DFT results

wurtzite cadmium sulphide (P63mc, no. 186) was studied in PBE+D3(BJ), where its volume per atom equals 25.2 Å3/atom. When it is measured, the volume is 25.12 Å³/atom (diffraction).